DFT results

formula & space group & case & method & remark & result & expt. \\
\hline
NbO$_{2}$ & #141 & +1.5% biaxial strain in the (001) plane & r2SCAN & - & lattice parameter a 4.073 Å; unit cell dimension c 8.761 Å; crystal density 5.709 g/cm^3; average nearest-neighbor distance 2.037 Å; minimum distance from Nb to its nearest neighbors 2.037 Å; first-shell Nb bond distance (max.) 2.137 Å & unstrained NbO2 (tetragonal, I41/a): density = 5.9 g/cm³ (theoretical density) \\
FeCo$_{2}$Ir$_{2}$ZnGa$_{2}$ & #99 & - & r2SCAN & - & lattice parameter a 4.163 Å; unit cell dimension c 5.820 Å; crystal density 12.56 g/cm^3; average nearest-neighbor distance 2.497 Å & - \\
Zr$_{3}$PtS$_{6}$Se$_{2}$ & #156 & -1.5% biaxial strain in the (0001) plane & HSE06+D3 & - & lattice parameter a 3.603 Å; unit cell dimension c 24.19 Å; crystal density 5.002 g/cm^3; average nearest-neighbor distance 2.521 Å; minimum distance from Se to its nearest neighbors 2.465 Å; first-shell Se bond distance (max.) 2.659 Å & - \\
Co$_{9}$ZnGa$_{2}$ & #123 & -3% biaxial strain in the (001) plane & PBEsol & - & lattice parameter a 3.429 Å; unit cell dimension c 11.08 Å; crystal density 9.371 g/cm^3; average nearest-neighbor distance 2.425 Å; minimum distance from Ga to its nearest neighbors 2.425 Å; first-shell Ga bond distance (max.) 2.529 Å & - \\
Ag3Cu2NiSn2 & R3m & at 8 GPa & r2SCAN & - & lattice parameter a 4.404 Å; unit cell dimension c 21.85 Å; crystal density 10.14 g/cm^3; average nearest-neighbor distance 2.601 Å; minimum distance from Cu to its nearest neighbors 2.541 Å; first-shell Cu bond distance (max.) 3.192 Å & - \\
beta-V$_{2}$O$_{5}$ & - & +1% biaxial strain in the (001) plane & r2SCAN+D3(BJ) & - & lattice parameter a 6.320 Å; unit cell dimension b 3.584 Å; unit cell dimension c 6.962 Å; crystal density 3.830 g/cm^3; average nearest-neighbor distance 1.703 Å; minimum distance from V to its nearest neighbors 1.576 Å & V2O5 (beta, monoclinic high-pressure polymorph, P21/m): a = 7.114 Å (powder, crystal structure data from earlier work, on the paper's own axes); unstrained V2O5 (shcherbinaite, Pmmn): density = 3.36 g/cm³ (synthetic) \\
NpGa3 & P4/mmm & - & PBEsol & not the ground state & lattice parameter a 4.182 Å; unit cell dimension c 4.217 Å; crystal density 10.05 g/cm^3; average nearest-neighbor distance 2.957 Å; minimum distance from Np to its nearest neighbors 2.957 Å; first-shell Np bond distance (max.) 2.969 Å & - \\
Cu$_{4}$SiGeTe$_{6}$ & #8 & -2.4% biaxial strain in the (100) plane & r2SCAN & - & lattice parameter a 7.364 Å; unit cell dimension b 12.28 Å; unit cell dimension c 7.112 Å; crystal density 6.061 g/cm^3; average nearest-neighbor distance 2.524 Å; minimum distance from Ge to its nearest neighbors 2.576 Å & - \\
C$_{30}$H$_{20}$OS & #2 & - & rVV10 & - & lattice parameter a 8.561 Å; unit cell dimension b 11.34 Å; unit cell dimension c 11.37 Å; crystal density 1.364 g/cm^3; average nearest-neighbor distance 1.166 Å & - \\
Ni$_{3}$AlZn$_{2}$Ga & #12 & - & r2SCAN & - & lattice parameter a 5.649 Å; unit cell dimension b 7.993 Å; unit cell dimension c 4.912 Å; crystal density 7.363 g/cm^3; average nearest-neighbor distance 2.447 Å; lattice parameter β (conventional cell) 124.9 deg & - \\
HfZrTiTe$_{6}$ & #8 & - & r2SCAN+D3(BJ) & - & lattice parameter a 15.02 Å; unit cell dimension b 3.907 Å; unit cell dimension c 9.518 Å; crystal density 6.763 g/cm^3; average nearest-neighbor distance 2.827 Å; lattice parameter β (conventional cell) 107.8 deg & - \\
tetragonal SrTiO$_{3}$ & #140 & -3% biaxial strain in the (001) plane & PBEsol & - & lattice parameter a 5.331 Å; unit cell dimension c 8.000 Å; crystal density 5.360 g/cm^3; average nearest-neighbor distance 2.055 Å; minimum distance from Sr to its nearest neighbors 2.548 Å; first-shell Sr bond distance (max.) 2.966 Å & unstrained SrTiO3 (perovskite, Pm-3m): density = 5.12 g/cm³ (from unit-cell volume); unstrained SrTiO3 (tetragonal, I4/mcm): a = 5.51, c = 7.798 Å (below 105 K) \\
Sc2Al3BN6 & R3 & +3% biaxial strain in the (0001) plane & PBEsol & - & lattice parameter a 5.644 Å; unit cell dimension c 14.11 Å; crystal density 3.401 g/cm^3; average nearest-neighbor distance 1.815 Å; minimum distance from B to its nearest neighbors 1.609 Å; first-shell B bond distance (max.) 1.732 Å & - \\
Ta2ReS4Se2 & P3m1, no. 156 & - & rVV10 & - & lattice parameter a 3.379 Å; unit cell dimension c 18.89 Å; crystal density 7.417 g/cm^3; average nearest-neighbor distance 2.516 Å & - \\
TlC4O2F2 & P-1 & +1.5% uniaxial strain along [010] & r2SCAN & - & lattice parameter a 3.632 Å; unit cell dimension b 6.885 Å; unit cell dimension c 10.15 Å; crystal density 4.436 g/cm^3; average nearest-neighbor distance 1.484 Å; minimum distance from Tl to its nearest neighbors 2.785 Å & TlC4O2F2 (P-1): a = 3.718, b = 6.76, c = 10.202 Å (293 K, X-ray diffraction, on the paper's own axes) \\
Ni$_{2}$Ge & #129 & - & r2SCAN & - & lattice parameter a 3.490 Å; unit cell dimension c 5.962 Å; crystal density 8.692 g/cm^3; average nearest-neighbor distance 2.318 Å; minimum distance from Ni to its nearest neighbors 2.298 Å; first-shell Ni bond distance (max.) 2.714 Å & - \\
AuNiSn & P-62m & -0.8% biaxial strain in the (11-20) plane & r2SCAN & - & lattice parameter a 7.379 Å; unit cell dimension c 3.177 Å; crystal density 12.31 g/cm^3; average nearest-neighbor distance 2.662 Å; minimum distance from Sn to its nearest neighbors 2.604 Å; first-shell Sn bond distance (max.) 3.177 Å & - \\
GeSb$_{2}$S$_{4}$ & #119 & - & r2SCAN+rVV10 & - & lattice parameter a 5.439 Å; unit cell dimension c 10.76 Å; crystal density 4.636 g/cm^3; average nearest-neighbor distance 2.695 Å; shortest interatomic distance involving Ge 2.666 Å & - \\
Ga$_{6}$AlAsSb$_{6}$ & #160 & at 2 GPa & r2SCAN & - & lattice parameter a 4.253 Å; unit cell dimension c 72.88 Å; crystal density 5.459 g/cm^3; average nearest-neighbor distance 2.585 Å; minimum distance from As to its nearest neighbors 2.438 Å; first-shell As bond distance (max.) 2.553 Å & - \\
BaSr3Pd & I4mm & - & r2SCAN & - & lattice parameter a 6.147 Å; unit cell dimension c 12.69 Å; crystal density 3.510 g/cm^3; average nearest-neighbor distance 3.042 Å & - \\
GaBiO$_{4}$ & #65 & - & r2SCAN & - & lattice parameter a 6.567 Å; unit cell dimension b 6.696 Å; unit cell dimension c 3.228 Å; crystal density 8.019 g/cm^3; average nearest-neighbor distance 2.004 Å & - \\
Ag$_{2}$CdSnSTe$_{3}$ & #9 & - & r2SCAN & - & lattice parameter a 12.43 Å; unit cell dimension b 9.031 Å; unit cell dimension c 8.934 Å; crystal density 5.706 g/cm^3; average nearest-neighbor distance 2.621 Å; lattice parameter β (conventional cell) 90.94 deg & - \\
CTe$_{2}$ & #60 & - & r2SCAN+D3(BJ) & - & lattice parameter a 6.510 Å; unit cell dimension b 8.374 Å; unit cell dimension c 7.693 Å; crystal density 4.233 g/cm^3; average nearest-neighbor distance 1.904 Å; minimum distance from C to its nearest neighbors 1.904 Å & - \\
ZrPd$_{5}$Ga & #123 & +1% uniaxial strain along [001] & r2SCAN & - & lattice parameter a 4.003 Å; unit cell dimension c 7.047 Å; crystal density 10.19 g/cm^3; average nearest-neighbor distance 2.607 Å; minimum distance from Ga to its nearest neighbors 2.521 Å; first-shell Ga bond distance (max.) 2.521 Å & - \\
Nb$_{3}$Ru$_{4}$In & #166 & +1.5% biaxial strain in the (0001) plane & r2SCAN & - & lattice parameter a 4.539 Å; unit cell dimension c 21.71 Å; crystal density 10.26 g/cm^3; average nearest-neighbor distance 2.661 Å; minimum distance from Nb to its nearest neighbors 2.626 Å; first-shell Nb bond distance (max.) 3.203 Å & - \\
C15 NpOs$_{2}$ & - & - & PBEsol & - & lattice parameter a 7.441 Å; crystal density 19.91 g/cm^3; average nearest-neighbor distance 2.782 Å & a = 7.528 Å (polycrystal) \\
Mg$_{3}$Cd$_{2}$Zn$_{3}$O$_{8}$ & #8 & at 6 GPa & r2SCAN & - & lattice parameter a 22.13 Å; unit cell dimension b 3.271 Å; unit cell dimension c 5.653 Å; crystal density 5.222 g/cm^3; average nearest-neighbor distance 1.965 Å; minimum distance from Zn to its nearest neighbors 1.938 Å & - \\
Ta$_{3}$B$_{2}$ & #127 & - & r2SCAN & - & lattice parameter a 6.188 Å; unit cell dimension c 3.293 Å; crystal density 14.87 g/cm^3; average nearest-neighbor distance 2.241 Å; minimum distance from Ta to its nearest neighbors 2.451 Å; first-shell Ta bond distance (max.) 2.812 Å & a = 6.184, c = 3.286 Å (tetragonal, U3Si2 type), density = 15.01 g/cm³ (D5a, tetragonal) \\
Sr$_{5}$CaO$_{6}$ & #12 & -2% biaxial strain in the (010) plane & HSE06 & - & lattice parameter a 6.132 Å; unit cell dimension b 10.98 Å; unit cell dimension c 6.128 Å; crystal density 4.902 g/cm^3; average nearest-neighbor distance 2.481 Å; minimum distance from O to its nearest neighbors 2.430 Å & - \\
Co$_{4}$Ni$_{5}$Pt & #38 & - & PBEsol & - & lattice parameter a 3.508 Å; unit cell dimension b 3.506 Å; unit cell dimension c 17.77 Å; crystal density 11.00 g/cm^3; average nearest-neighbor distance 2.454 Å; minimum distance from Pt to its nearest neighbors 2.480 Å & - \\
orthorhombic MoO$_{3}$ & - & +1.6% biaxial strain in the (010) plane & r2SCAN+rVV10 & - & lattice parameter a 13.90 Å; unit cell dimension b 3.669 Å; unit cell dimension c 3.965 Å; crystal density 4.728 g/cm^3; average nearest-neighbor distance 1.758 Å; minimum distance from O to its nearest neighbors 1.675 Å & MoO3 (Pnma): a = 13.856, b = 3.698, c = 3.962 Å (diffraction, on the paper's own axes); unstrained MoO3 (rhombic, Pnma): density = 4.7 g/cm³ \\
Pb$_{4}$Sn$_{2}$S$_{3}$Se$_{3}$ & #8 & - & PBEsol & - & lattice parameter a 21.90 Å; unit cell dimension b 4.207 Å; unit cell dimension c 7.288 Å; crystal density 7.322 g/cm^3; average nearest-neighbor distance 2.886 Å; lattice parameter β (conventional cell) 109.1 deg & - \\